Calculated properties

CuBr–CuI alloy (10% CuI) doped with Li to 10^17.9 cm⁻³ and grown at 200 °C at anion share 0.95 was studied in VASP (PBEsol with hybrid band edges), where its log10 of the holes per cm³ equals 16.28, its acceptor level equals 0.229 eV, its log10 of the compensating charge per cm³ equals 18.68 and its supersaturation equals -0.374 eV. The (0001) surface of W2SeS3 [P-3m1] was studied in r2SCAN+rVV10, where its surface energy equals 0.20 J/m2. Within r²SCAN, DyGa3 [Pm-3m, cubic] is found to have a density of 8.15 g/cm³, an energy above competing phases of 34 meV/atom and a states at Fermi level of 0.40 per eV per atom. Within VASP (LDA), knock-on displacement of In in GaAs at a strain of −1.5% is found to have a displacement threshold of 11.8 eV, a barrier against return of 0.451 eV and a pair's relaxation volume of -7.69 Å³. Within r²SCAN, the La2Ru2Al (100) surface [P21/c, monoclinic] is found to have a work function of 2.28 eV. GaTeBr [Pnnm, orthorhombic] was studied in TASK, where its theoretical excess of the least direct gap over the band gap in TASK equals 0.11 eV. CaH2S2 [P-3m1, trigonal] was studied in r²SCAN, where its theoretical least direct gap equals 4.40 eV. LiGaGe [P63mc, hexagonal] was studied in GGA-PBE, where its volume equals 17.7 Å³/atom. When it is measured, the volume is 17.07 Å³/atom (diffraction). OsPS [P21/c, monoclinic] was studied in TASK, where its theoretical excess of the least direct gap over the band gap in TASK equals 0.37 eV. TlTi6S8 [P-3, trigonal] was studied in r²SCAN, where its magnetic moment equals 0.00 μB/atom. Within r²SCAN, CuPN2 [R-3m, rhombohedral] is found to have a volume of 8.9 Å³/atom. Within BEEF-vdW, BaLuSnS [Cmcm, orthorhombic] (compare: mixture) is found to have a formation energy in BEEF-vdW of -1.326 eV per atom, a spread of the formation energy over BEEF-vdW's ensemble of 0.097 eV per atom, a spread of the energy above the mixture of its competing phases of 13 meV per atom and a share of the ensemble in which it lies below the mixture of its competing phases of 0.0 %. Within r²SCAN, FeAlB [Cmcm, orthorhombic] is found to have a largest atomic moment of 1.54 μB, a magnetisation of 0.57 T, a size of the spin polarisation at Fermi level of 20 % and a lead of parallel spins over the best other order of 33 meV per magnetic atom. Within DD-RSH-CAM, KB3Cl3 [R-3] is found to have a theoretical band gap of 5.93 eV. Within r²SCAN, H|Ge2Si1|H at −0.7% strain with 6×10¹² electrons per cm² is found to have a Stark shift of the gap of 51 meV and a capacitance-equivalent thickness of 1.84 nm. Within r²SCAN, NaB2AsO6 [Fdd2, orthorhombic] is found to have a formation energy of -2.01 eV/atom.